{"formula": "V4Ta5Hf3", "sg": "I4mm", "xc": "rVV10", "remark": "doubtful: it includes the strain energy of another functional's geometry", "formation enthalpy [eV/atom]": 0.1}
{"formula": "ZnSnBr6", "sg": "R-3", "xc": "DFT (LDA)", "Debye temperature derived from elastic moduli [K]": 206.1}
{"formula": "PtZn2O4", "sg": "Cmmm", "xc": "DFT (LDA)", "remark": "doubtful", "hole eff. mass (directional harmonic avg.) [m_e]": 1.014}
{"formula": "wurtzite gallium nitride", "case": "+2.25% shear strain between [11-20] and [1-100]", "xc": "DFT (r2SCAN)", "lowest zone-center optical phonon frequency (negative if imaginary) [1/cm]": 141.3, "orientation-averaged phonon thermal conductivity at room temperature [W/(m·K)]": 224.4, "basal-plane (⊥ c) lattice thermal conductivity at room temperature [W/(m·K)]": 228.7, "κ_ph ∥ c at room temperature [W/(m·K)]": 215.9, "isotopically pure lattice thermal conductivity κ_pure at room temperature, averaged over x, y and z [W/(m·K)]": 310.2, "observed": "GaN (P63mc): thermal conductivity 2 W/(cm K), or 200 W/(m K) (single crystal, 1e+18 carriers per cm³, in the basal plane, 298 K, n-type, laser flash); unstrained GaN (P63mc): thermal conductivity 230 W/(m K) (295 K), thermal conductivity 200 W/(m K) (along c)"}
{"formula": "V2Zr4CN5", "sg": "P3m1", "xc": "PET-OMAD-S (machine-learned potential)", "elastic constant C44 [GPa]": 93.12, "Poisson's ratio (Hill)": 0.280, "isotropic aggregate V_P [km s⁻¹]": 7.597, "polycrystalline shear wave velocity [km s⁻¹]": 4.200, "Debye temperature derived from elastic moduli [K]": 631.5}
{"formula": "PtPd5Co2", "sg": "I4/mmm", "xc": "DFT (r2SCAN)", "DOS near E_F (about ±0.4 eV) [states/eV per atom]": 0.890, "spin polarisation of the electronic states near the Fermi level [%]": -42.65, "maximum zone-centre phonon frequency ω_max of the modelled cell [1/cm]": 256.4, "largest local spin magnetic moment μ_spin [Bohr magnetons]": 2.364}
{"formula": "AlMo2TiC2 MAX phase", "xc": "rev-vdW-DF2", "remark": "doubtful: it includes the strain energy of another functional's geometry", "formation enthalpy [eV/atom]": -0.5}
{"formula": "Ru2ZnP", "sg": "P4/mmm", "xc": "PET-MAD-S 1.6 (machine-learned potential)", "formation enthalpy [eV/atom]": -0.4}
{"formula": "AlNiRhTi", "sg": "F-43m", "xc": "DFT-PBEsol", "mean atomic volume [A^3/atom]": 13}
{"formula": "AlGaB3N5", "sg": "R3m", "xc": "DFT (r2SCAN)", "lattice constant a [Å]": 2.807, "c-axis lattice parameter [Å]": 34.53, "calculated density [g/cm³]": 4.213, "⟨d_NN⟩ [Å]": 1.622, "shortest Al–X distance (X in the first shell) [Å]": 1.785, "longest Al bond length in the first coordination shell [Å]": 1.875}
{"formula": "NbTeS", "sg": "P2/m", "xc": "rev-vdW-DF2", "DOS near E_F (about ±0.4 eV) [states/eV per atom]": 0.566, "alloy formation enthalpy from the P-3m1 parent compounds NbTe2 and NbS2 [meV per atom]": -8.745}
{"formula": "VHf3CN2", "sg": "I4mm", "xc": "optB88-vdW", "remark": "doubtful: it includes the strain energy of another functional's geometry", "formation enthalpy [eV/atom]": -1.3}
{"formula": "gallium antimonide-I", "case": "+2.4% biaxial strain in the (111) plane", "xc": "DFT (LDA)", "elastic strain energy [meV per atom]": 11.53, "average in-plane stress (σ_xx + σ_yy)/2 (tensile > 0) [GPa]": 2.654}
{"formula": "Au4Nb", "sg": "I4/m", "case": "-0.8% uniaxial strain along [001]", "xc": "vdW-DF-cx", "mean atomic volume [A^3/atom]": 17}
{"formula": "Y3MgC", "sg": "Pm-3m", "xc": "vdW-DF-cx", "lowest zone-center optical phonon frequency (negative if imaginary) [1/cm]": 109.3}
{"formula": "ZnNiSi", "sg": "Pmmm", "case": "on the lattice of NiZnGa", "xc": "DFT (r2SCAN)", "computed VBM–CBM gap [eV]": 0.0}